- Li10Ca4CdSi5S20 [I222, orthorhombic]: hybrid DFT (HSE06) theoretical band gap 2.63 eV
- perovskite YGaO3 [Pnma, orthorhombic]: DD-r²SCANH with spin-orbit coupling theoretical band gap 7.06 eV
- chalcopyrite GaAlAs2 [I-42d]: an optimally tuned hybrid with spin-orbit coupling theoretical band gap 2.13 eV
- SiP [C2/m, monoclinic]: hybrid DFT (HSE06) theoretical band gap 2.27 eV; vs measured: SiP (Cmc21): band gap = 1.71 eV
- CsSc2Se4 [R-3m, rhombohedral]: r²SCAN+rVV10 theoretical band gap 0.00 eV
- Y3Sb5O12 [I-43m, cubic]: hybrid DFT (HSE06) theoretical band gap 4.29 eV
- CdZnSeS [P3m1, trigonal]: hybrid DFT (HSE06) theoretical band gap 2.24 eV; vs measured: Cd0.5Zn0.5S0.5Se0.5 (wurtzite, P63mc): band gap = 2.45 eV (film, 300 K, optical transmission)
- Ca6PtI10 [P-1, triclinic]: hybrid DFT (HSE06) theoretical band gap 3.07 eV
- Li2Mo2Se3 [P-1, triclinic]: hybrid DFT (HSE06) theoretical band gap 2.00 eV
- Cs3Lu3HfO8 [P6_3/m, hexagonal]: DFT (r2SCAN) theoretical band gap 3.36 eV
- CsBa2BiI2 [P-3m1, trigonal]: r²SCAN+rVV10 theoretical band gap 1.27 eV
- Li7Zr4N7 [P3m1, trigonal]: hybrid DFT (HSE06) theoretical band gap 1.21 eV
- MgAl6O10 [Cm, monoclinic]: DFT (r2SCAN) theoretical band gap 4.50 eV
- Ba4FeMo3O16 [P-4, tetragonal]: r²SCAN+U theoretical band gap 2.16 eV
- ordered Ba0.2Sr0.8O [R-3m, rhombohedral]: DFT (r2SCAN) theoretical band gap 3.43 eV
- epsilon-Zn(OH)2: DFT (r2SCAN) theoretical band gap 3.43 eV
- RHO-type zeolite SiO2 [Im-3m, cubic]: hybrid DFT (HSE06) theoretical band gap 7.53 eV; vs measured: SiO2 (amorphous): band gap = 9.1 eV
- LaGeSe3 [P21/c]: hybrid DFT (HSE06) theoretical band gap 2.25 eV
- Li4Ca3Si2N6 [C2/m, monoclinic]: hybrid DFT (HSE06) theoretical band gap 3.80 eV
- Rb3BiO3 [P2_13, cubic]: DD-r²SCANH with spin-orbit coupling theoretical band gap 5.67 eV
- LaSbO3 [Pnma, orthorhombic]: PBE0 theoretical band gap 4.08 eV
- WSeS [Pnnm, orthorhombic]: vdW-DF3-opt2 theoretical band gap 0.89 eV; vs measured: WSeS (P3m1): optical gap = 1.89 eV (film, 1 layer, 4 K, reflectance contrast and photoluminescence)
- Sr3Ca2V3O13 [P-1]: r²SCAN+U theoretical band gap 2.56 eV
- LaAg4Sc3S8 [P3m1, trigonal]: hybrid DFT (HSE06) theoretical band gap 2.61 eV
- ZnHfTa2O8 [P2, monoclinic]: hybrid DFT (HSE06) theoretical band gap 5.49 eV
- Zn11SnTe8Se4 [P1]: DD-r²SCANH with spin-orbit coupling theoretical band gap 1.96 eV
- Y2Th4SnSe12 [C2/m, monoclinic]: G0W0 with spin-orbit coupling theoretical band gap 2.96 eV
- Ba2Sr2Zr3O8Se2 [I4/mmm]: hybrid DFT (HSE06) theoretical band gap 2.83 eV
- HfRu2In2 [I4/mmm, tetragonal]: DFT (r2SCAN) theoretical band gap 0.00 eV
- alpha-NbO2 [I41/a]: hybrid DFT (HSE06) theoretical band gap 1.50 eV; vs measured: band gap = 0.88 eV
- MnSnSb2 [I-42d]: HSE06+D3 theoretical band gap 1.19 eV
- Y5TaN6 [C2/m, monoclinic]: DFT (r2SCAN) theoretical band gap 0.00 eV